First-principles data

rhombohedral ordered InP0.5Sb0.5 (11-20) surface (R3m, no. 160), 6.6 Å thick film
functional: GGA-PBEsol
conduction band minimum below the vacuum level: 4.62 eV

rhombohedral CrBr3, isolated sheet, 1 monolayer
functional: rev-vdW-DF2
conduction band minimum below the vacuum level: 4.85 eV

trigonal MoSSe (P3m1, no. 156), isolated sheet, 1 monolayer
functional: rev-vdW-DF2
remark: doubtful
conduction band minimum below the vacuum level: 3.80 eV

trigonal ordered Sc0.5Ga0.5N (11-20) surface (P3m1, no. 156), 5.1 Å thick film
functional: SCAN
conduction band minimum below the vacuum level: 2.85 eV

δ-GaSe, isolated sheet, 1 monolayer
functional: HSE06@PBE
conduction band minimum below the vacuum level: 3.45 eV
experimental value: GaSe (phase not stated): electron affinity = 3.35 eV

HfZr3S8 (P-3m1), sheet, 2 layers
functional: LDA
conduction band minimum below the vacuum level: 5.64 eV

Al3BiAsSb (P3m1), (11-20) surface, 8.6 Å film
functional: LDA
conduction band minimum below the vacuum level: 4.26 eV

CsICl2 (R-3m), (10-10) surface, 3.6 Å film
functional: r²SCAN
conduction band minimum below the vacuum level: 3.62 eV

monoclinic ZrSc2CaO6 (010) surface (P21/c, no. 14), 5.1 Å thick film
functional: GGA-PBE
conduction band minimum below the vacuum level: 1.72 eV

trigonal ZnHgCdS3 (11-20) surface (P3m1, no. 156), 8.0 Å thick film
functional: GGA-PBE
conduction band minimum below the vacuum level: 4.39 eV

theta-Al2O3 (100) surface, 17.4 Å thick film
functional: TPSS
conduction band minimum below the vacuum level: 2.52 eV
experimental value: Al2O3 (phase not stated): electron affinity = 1.92 eV

orthorhombic AlGaInP3 (010) surface (Imm2, no. 44), 7.9 Å thick film
functional: HSE06@PBE
conduction band minimum below the vacuum level: 3.89 eV

SnGeS2 (Cm), (010) surface, 5.9 Å film
functional: GGA-PBE
conduction band minimum below the vacuum level: 3.99 eV

orthorhombic ordered Sn0.5Ge0.5Se (Pmc21, no. 26), isolated sheet, 3 ML
functional: HSE06@PBE
remark: doubtful
conduction band minimum below the vacuum level: 4.05 eV

trigonal ordered Ge0.75Si0.25 (11-20) surface (P3m1, no. 156), film thickness: 11.9 Å, termination: H
functional: GGA-PBE
conduction band minimum below the vacuum level: 3.48 eV

monoclinic GeSiN2O (100) surface (P21, no. 4), 14.5 Å thick film
functional: GGA-PBE
conduction band minimum below the vacuum level: 3.86 eV

NaOH, isolated sheet
functional: LDA
conduction band minimum below the vacuum level: 1.30 eV

hexagonal WS2 (P63/mmc, no. 194), isolated sheet, 4 ML
functional: r2SCAN+rVV10
conduction band minimum below the vacuum level: 4.07 eV
experimental value: WS2 (R3m): electron affinity = 3.62 eV (film, 1 layer, inverse photoemission with UPS)

orthorhombic Al3P2As (010) surface (Imm2, no. 44), 5.9 Å thick film
functional: r²SCAN
conduction band minimum below the vacuum level: 5.09 eV

orthorhombic CaSrSi (010) surface (Pnma, no. 62), 9.8 Å thick film
functional: GGA-PBE
conduction band minimum below the vacuum level: 2.40 eV

orthorhombic SiO2 (110) surface (C2221, no. 20), 4.4 Å thick film
functional: LDA
conduction band minimum below the vacuum level: 3.11 eV
experimental value: SiO2 (amorphous): electron affinity = 0.9 eV (298 K)

GeTe, (11-20) film, about 10 Å thick, with Sn for the outermost Ge
functional: LDA
conduction band minimum below the vacuum level: 4.35 eV

InBi2SbS2Te4, isolated sheet
functional: GGA-PBEsol
remark: doubtful
conduction band minimum below the vacuum level: 4.46 eV

monoclinic ZrHf2S4Te2 (C2/m, no. 12), isolated sheet, 2 ML
functional: r2SCAN+D3(BJ)
conduction band minimum below the vacuum level: 5.07 eV